DFT results

With GGA-PBEsol, we obtain for Mo7W (Im-3m) a lattice constant a of 6.263 angstrom. In experiments on LaNi2As2 (P4/nmm), c = 9.47 Å (tetragonal CaBe2Ge2-type, diffraction). With GGA-PBE, we obtain for LaNi2As2 (P4/nmm) a lattice constant a of 4.273 angstrom and a cell length c of 9.487 angstrom. With PBE+D3(BJ), we obtain for ordered NbBr<sub>2.5</sub>Cl<sub>1.5</sub> (Cm, no. 8) a lattice constant a of 12.15 angstrom, a cell parameter along the b axis of 6.955 angstrom, a cell length c of 8.618 angstrom, a mass per unit volume of 4.205 g cm⁻³, an average nearest-neighbor distance of 2.484 angstrom and a ∠(a, c) of the conventional cell of 131.4 deg. With GGA-PBEsol, we obtain for ordered CdS<sub>0.5</sub>Se<sub>0.5</sub> (R3m, no. 160) a lattice constant a of 4.201 angstrom and a cell length c of 20.62 angstrom. With GGA-PBEsol, we obtain for a magnesium-on-zinc substitution in kesterite-type Cu<sub>2</sub>ZnSnS<sub>4</sub> (1 in 4) a lattice constant a of 5.392 angstrom, a cell length c of 10.81 angstrom, an average nearest-neighbor distance at the 4-coordinate dopant site of 2.427 angstrom and a change in cell volume per atom of 1.033 %. With GGA-PBEsol, we obtain for Ti<sub>2</sub>WSi<sub>6</sub> (C222, no. 21) a lattice constant a of 4.676 angstrom, a cell parameter along the b axis of 8.093 angstrom and a cell length c of 6.482 angstrom. Calculations on Fe3AlH (Pm-3m) with GGA-PBEsol yield a lattice constant a of 3.636 angstrom. Calculations on Pb substituting for In in InN (F-43m) (1 in 16) with GGA-PBE yield a lattice constant a of 5.073 angstrom, an average nearest-neighbor distance at the 4-coordinate dopant site of 2.247 angstrom and a change in cell volume per atom of 1.284 %. With GGA-PBE, we obtain for V substituting for Ti in GeTiO4 (Cmmm) (1 in 4) a lattice constant a of 6.459 angstrom, a cell parameter along the b axis of 6.471 angstrom, a cell length c of 2.915 angstrom, an average nearest-neighbor distance at the 6-coordinate dopant site of 1.943 angstrom and a change in cell volume per atom of -0.964 %. Calculations on a boron-on-germanium substitution (site 1 of 3) in ordered Ge<sub>1.5</sub>Si<sub>1.5</sub>N<sub>4</sub> (Cc, no. 9) (1 in 6) with GGA-PBEsol yield a lattice constant a of 7.868 angstrom, a cell parameter along the b axis of 13.76 angstrom, a cell length c of 5.682 angstrom, an average nearest-neighbor distance at the 4-coordinate dopant site of 1.606 angstrom and a change in cell volume per atom of -4.223 %. Experiment gives Y2O3 (Ia-3) a = 10.604 Å (bixbyite). With GGA-PBEsol, we obtain for C-type Y<sub>2</sub>O<sub>3</sub> a lattice constant a of 10.54 angstrom. Calculations on ordered Sn<sub>0.5</sub>Ge<sub>0.5</sub>O<sub>2</sub> (Pmn2<sub>1</sub>, no. 31) with GGA-PBE yield a lattice constant a of 3.082 angstrom, a cell parameter along the b axis of 9.329 angstrom and a cell length c of 4.632 angstrom. Calculations on a tin-on-indium substitution in chalcopyrite CuInSe<sub>2</sub> (I-42d, no. 122) (25% Sn) with GGA-PBE yield a lattice constant a of 5.898 angstrom, a cell length c of 11.89 angstrom, an average nearest-neighbor distance at the 4-coordinate dopant site of 2.759 angstrom and a change in cell volume per atom of 1.666 %. Calculations on Sn substituting for In in ScInGa2O6 (R3) (1 in 4) with GGA-PBEsol yield a lattice constant a of 5.227 angstrom, a cell length c of 13.95 angstrom, an average nearest-neighbor distance at the 6-coordinate dopant site of 2.143 angstrom and a change in cell volume per atom of 0.998 %. With r²SCAN+D3(BJ), we obtain for an antimony-on-tellurium substitution in ordered Hf<sub>0.5</sub>Zr<sub>0.5</sub>Se<sub>1.5</sub>Te<sub>0.5</sub> (P3m1, no. 156) (1 in 4) a lattice constant a of 3.790 angstrom, a cell length c of 12.74 angstrom, an average nearest-neighbor distance at the 3-coordinate dopant site of 2.936 angstrom and a change in cell volume per atom of -0.762 %. With GGA-PBEsol, we obtain for ordered Si<sub>0.5</sub>Ge<sub>0.5</sub> (I-4m2, no. 119) (under -0.8% of biaxial strain in the (001) plane) a lattice constant a of 3.891 angstrom and a cell length c of 16.80 angstrom. As measured, NbIrSi (Pnma) has a = 6.413, b = 3.795, c = 7.277 Å (diffraction, on the paper's own axes). With GGA-PBEsol, we obtain for NbIrSi (Pnma, no. 62) a lattice constant a of 6.391 angstrom, a cell parameter along the b axis of 3.778 angstrom, a cell length c of 7.260 angstrom, a mass per unit volume of 11.87 g cm⁻³, an average nearest-neighbor distance of 2.483 angstrom and a separation of the closest pair of atoms of 2.392 angstrom. Experiment gives MnAlGe (P4/nmm) a = 3.91, c = 5.943 Å (tetragonal, X-ray diffraction). With r²SCAN, we obtain for Cu2Sb-type MnAlGe (P4/nmm) a lattice constant a of 3.859 angstrom and a cell length c of 5.978 angstrom. Calculations on a platinum-on-iron substitution in Cr<sub>3</sub>Fe<sub>3</sub>Ir<sub>2</sub> (P-6m2, no. 187) (1 in 9) with LDA yield a lattice constant a of 5.116 angstrom, a cell length c of 4.044 angstrom, an average nearest-neighbor distance at the 12-coordinate dopant site of 2.571 angstrom and a change in cell volume per atom of 1.933 %. Calculations on a chlorine-on-bromine substitution in VPBr (P6<sub>3</sub>mc, no. 186) (1 in 8) with PBE+D3(BJ) yield a lattice constant a of 3.261 angstrom, a cell length c of 11.73 angstrom, an average nearest-neighbor distance at the 3-coordinate dopant site of 2.433 angstrom and a change in cell volume per atom of -0.884 %. With r²SCAN, we obtain for YScO3 (P-1) a lattice constant a of 3.771 angstrom, a cell parameter along the b axis of 5.832 angstrom and a cell length c of 5.876 angstrom. As measured, BaNbO3 (Pm-3m) has a = 4.093 Å (perovskite, second of two samples, powder diffraction). With GGA-PBEsol, we obtain for cubic perovskite BaNbO3 (Pm-3m) a lattice constant a of 4.074 angstrom, a mass per unit volume of 6.834 g cm⁻³, an average nearest-neighbor distance of 2.206 angstrom and a mean separation ⟨d⟩ between barium and its 12 closest neighbors of 2.881 angstrom. Calculations on MoReS<sub>2</sub>Se<sub>2</sub> (Cm, no. 8) with PBE+D3(BJ) yield a lattice constant a of 12.58 angstrom, a cell parameter along the b axis of 3.175 angstrom, a cell length c of 5.546 angstrom, a mass per unit volume of 7.620 g cm⁻³, an average nearest-neighbor distance of 2.427 angstrom and a ∠(a, c) of the conventional cell of 97.05 deg. Calculations on Pb2ScTaO6 (Amm2) with GGA-PBE yield a lattice constant a of 8.184 angstrom, a cell parameter along the b axis of 5.849 angstrom and a cell length c of 5.948 angstrom.